{"compound": "CsLiPbF6 (cesium lithium lead fluoride)", "space_group": "P312", "method": "SevenNet-l3i5 (machine-learned potential)", "formation energy [eV per atom]": -2.5}
{"compound": "Si3C", "space_group": "P3m1", "system": "under 6 GPa pressure", "method": "LDA", "calculated band gap [eV]": 0.0}
{"compound": "HgAu2GeTe4", "space_group": "I-42m", "system": "uniaxial strain ∥ [100]: -0.5%", "method": "AM05", "calculated band gap [eV]": 0.0}
{"compound": "Ni2PdSn intermetallic", "space_group": "Cmcm", "method": "r²SCAN", "calculated band gap [eV]": 0.0}
{"compound": "Ti3Sn", "space_group": "Pm-3m", "system": "+1% uniaxial strain along [111]", "method": "HSE", "calculated band gap [eV]": 0.0}
{"compound": "ordered ZnS0.25Se0.75", "space_group": "P3m1", "system": "under 1.5 GPa pressure", "method": "PET-OMat-S (machine-learned potential)", "remark": "without LO-TO splitting", "highest zone-center phonon frequency [cm⁻¹]": 308}
{"compound": "Li2MgBr4 (lithium magnesium bromide)", "space_group": "Cmmm", "system": "shear strain of +0.75% between the [100] and [001] directions", "method": "rVV10", "remark": "without LO-TO splitting", "highest zone-center phonon frequency [cm⁻¹]": 335}
{"compound": "InGaAlBAs4", "space_group": "I-4", "method": "PET-OMAD-S (machine-learned potential)", "formation energy [eV per atom]": -0.1}
{"compound": "Cu3Au-type Pt3Mn", "system": "(111)-plane biaxial strain: -1%", "method": "SCAN", "density of states within about 0.2 eV of the Fermi level [states/eV per atom]": 0.623, "mean Fermi velocity [10⁵ m/s]": 5.128, "spin polarisation near the Fermi level [%]": 30.65, "largest spin moment on one atom [μB]": 3.987, "energy relative to the unstrained cell [meV/atom]": 4.426, "mean in-plane stress, positive in tension [GPa]": -4.886, "observed": "unstrained Pt3Mn (Cu3Au type, Pm-3m): ordered moment 3.64 μB (for Mn)"}
{"compound": "FrAu2CuSe2", "space_group": "C2/m", "system": "-1% uniaxial strain along [010]", "method": "r²SCAN", "longest distance from Fr to its first shell of neighbours [Å]": 4.591}
{"compound": "Sn4PbMgSeS5", "space_group": "Pm", "method": "GGA-PBEsol", "volume [Å³ per atom]": 24}
{"compound": "ordered PbS0.25Se0.5Te0.25", "space_group": "P2/m", "method": "SevenNet-0 (machine-learned potential)", "volume [Å³ per atom]": 31}
{"compound": "BAl4As4Sb", "space_group": "I-4m2", "system": "shear strain of +3% between the [100] and [001] directions", "method": "HSE", "calculated smallest direct gap [eV]": 1.042, "energy relative to the unstrained cell [meV/atom]": 3.412, "shear stress [GPa]": 1.646}
{"compound": "PdVGeSi", "space_group": "Pmn21", "system": "in the HfPdGeSi lattice", "method": "GGA-PBEsol", "net magnetic moment [μB per atom]": 0.2}
{"compound": "PtAuIn2 intermetallic", "space_group": "P-3m1", "method": "r²SCAN", "density of states within about 0.2 eV of the Fermi level [states/eV per atom]": 0.365, "mean Fermi velocity [10⁵ m/s]": 10.04, "Drude plasma energy (mean over directions) [eV]": 7.331, "Drude plasma energy (in the basal plane) [eV]": 8.110, "Drude plasma energy (along c) [eV]": 5.448, "resistivity times mean free path, ρλ (in the basal plane) [10⁻¹⁶ Ω m²]": 8.676}
{"compound": "W2B3 (tungsten boride)", "space_group": "Imm2", "method": "AM05", "remark": "doubtful: it includes the strain energy of another functional's geometry", "formation energy [eV per atom]": -0.4}
{"compound": "Nb2Rh intermetallic", "space_group": "I4/mcm", "method": "GGA-PBEsol", "elastic constant C33 [GPa]": 374.3, "elastic constant C44 [GPa]": 67.28, "Drude plasma energy (mean over directions) [eV]": 3.415, "Drude plasma energy (in the basal plane) [eV]": 3.428, "Drude plasma energy (along c) [eV]": 3.389, "resistivity times mean free path, ρλ (mean over directions) [10⁻¹⁶ Ω m²]": 14.50}
{"compound": "Cu2NiSiS4", "space_group": "I-42m", "method": "GGA-PBEsol", "remark": "not the ground state", "volume [Å³ per atom]": 17}
{"compound": "h-BN", "space_group": "P63/mmc", "system": "+2.4% shear strain between [11-20] and [0001]", "method": "r2SCAN+rVV10", "energy relative to the unstrained cell [meV/atom]": 0.095, "shear stress [GPa]": 0.145}
{"compound": "ScNaGeO4", "space_group": "I-4", "method": "GGA-PBEsol", "bulk modulus [GPa]": 40}
{"compound": "B2PN", "space_group": "P-4m2", "method": "HSE", "calculated smallest direct gap [eV]": 1.310, "shear modulus (Hill average) [GPa]": 231.6, "Young's modulus (Hill average) [GPa]": 526.4, "elastic constant C11 [GPa]": 546.5, "elastic constant C12 [GPa]": 37.71, "elastic constant C13 [GPa]": 117.9}
{"compound": "Cs2Hg3Sn2S8", "space_group": "P-1", "method": "HSE12s", "calculated smallest direct gap [eV]": 2.865}
{"compound": "RbPbIrH6 (rubidium lead iridium hydride)", "space_group": "F-43m", "method": "r2SCAN+rVV10", "remark": "doubtful", "hole mass (harmonic mean over directions) [m_e]": 1.389}
{"compound": "MgAg2Sn", "space_group": "P4/mmm", "method": "WC", "remark": "doubtful", "mean Fermi velocity [10⁵ m/s]": 10.51}
{"compound": "IrAl3 intermetallic", "space_group": "Pm-3n", "method": "r²SCAN", "lattice constant a [Å]": 4.864, "density [g/cm³]": 7.883, "mean distance to the nearest neighbour [Å]": 2.504}
{"compound": "cubic antiperovskite SnSr3O", "system": "uniaxial strain ∥ [001]: -0.8%", "method": "optPBE-vdW", "lowest optical phonon at the zone centre (negative if imaginary) [cm⁻¹]": 80.83}
{"compound": "V5RhZn2 intermetallic", "space_group": "P-4m2", "method": "MACE-MPA-0 (machine-learned potential)", "formation energy [eV per atom]": -0.1}
{"compound": "ThCr2Si2-type Ni2LaAs2", "system": "(001)-plane biaxial strain: -0.75%", "method": "GGA-PBEsol", "density of states within about 0.2 eV of the Fermi level [states/eV per atom]": 0.450, "energy relative to the unstrained cell [meV/atom]": 0.939, "mean in-plane stress, positive in tension [GPa]": -1.178}
{"compound": "211 MAX phase AlHf2C", "method": "PET-OMat-S (machine-learned potential)", "elastic constant C44 [GPa]": 94.99, "Poisson's ratio (Hill average)": 0.212, "longitudinal speed of sound in a polycrystal [km/s]": 5.227, "transverse speed of sound in a polycrystal [km/s]": 3.159, "elastic Debye temperature [K]": 406.5}
{"compound": "WTaGe2Si2", "space_group": "Cm", "method": "SevenNet-0 (machine-learned potential)", "bulk modulus [GPa]": 169}
{"compound": "antimony sulfoiodide", "space_group": "P3m1", "method": "PBEsol+D3(BJ)", "volume [Å³ per atom]": 28, "observed": "SbSI (Pnma): volume 29.49 Å³/atom (diffraction)"}
{"compound": "HfNbPd4 intermetallic", "space_group": "Pmmm", "system": "in the TaNbPd4 lattice", "method": "TM", "density of states within about 0.2 eV of the Fermi level [states/eV per atom]": 0.635}